DFT results

## HfTe<sub>2</sub> [P6<sub>3</sub>mc], under biaxial strain of +2% in the (0001) plane, other dimensions fixed
r2SCAN+rVV10 results
mean nearest-neighbour distance: 2.899 Å
shortest center-to-vertex distance in the Hf coordination polyhedron: 2.898 Å
longest Hf–X distance (X = first-shell neighbor): 2.902 Å

## ordered Ca<sub>2</sub>Al<sub>1.5</sub>Ga<sub>0.5</sub>O<sub>5</sub> [C2/m]
DFT-r2SCAN results
enthalpy of formation: -3.11 eV/atom

## La2NBi [P4/nmm]
DFT-HSE06 results
enthalpy of formation: -1.41 eV/atom

## SnGe<sub>2</sub> [P-3m1], (0001) plane strained biaxially by -1%
r2SCAN+SOC results
V/N: 26.4 Å3/atom

## ordered Ga<sub>0.5</sub>Al<sub>0.5</sub>N [R-3m], under an applied pressure of 4 GPa
DFT-r2SCAN results
(V − V<sub>0</sub>)/V<sub>0</sub>: -1.481 %

## MgAg2GeS4 [I-42m]
DFT-PBEsol results
remark: doubtful
one-third of the trace of the high-frequency dielectric tensor: 7.056
n<sub>∞</sub> (orientational average): 2.656

## ScAgTe<sub>2</sub> [R3m]
DFT-HSE06 results
V/N: 29.3 Å3/atom

## wurtzite ZnS [P63mc], -4.5% uniaxial strain along [1-100], other dimensions held
M05-2X results
calculated minimum direct band gap: 5.885 eV
expt.: unstrained ZnS (P63mc): band gap 3.87 eV

## AsTe [I4/mmm]
DFT-PBEsol results
lattice parameter a: 5.869 Å
c lattice constant: 6.145 Å
density: 6.356 g/cm^3
mean nearest-neighbour distance: 2.718 Å

## Mg4ZnSe5 [R-3m]
r2SCAN50 results
calculated minimum direct band gap: 4.927 eV

## YPd [Cmcm]
DFT-HSE06 results
minimum optical phonon frequency ω<sub>min</sub> at the Γ point (imaginary modes negative): 91.90 cm-1

## In<sub>3</sub>Si<sub>2</sub>Bi<sub>2</sub> [C2/m]
DFT (LDA) results
mean density of states in a window of roughly ±0.2 eV centred on E<sub>F</sub>: 0.364 states/eV per atom

## NiAl<sub>4</sub>Si [P4/mmm]
LAK results
V/N: 16.4 Å3/atom

## InAlO3 [R3m], +1.5% uniaxial strain along [11-20]
r2SCAN+rVV10 results
strain energy: 1.548 meV/atom
uniaxial stress σ (positive in tension): 3.145 GPa

## PdO<sub>2</sub> [R-3m]
HSE06+D3 results
calculated bandgap: 2.73 eV

## hexagonal-diamond Ge
r2SCANh results
calculated bandgap: 0.51 eV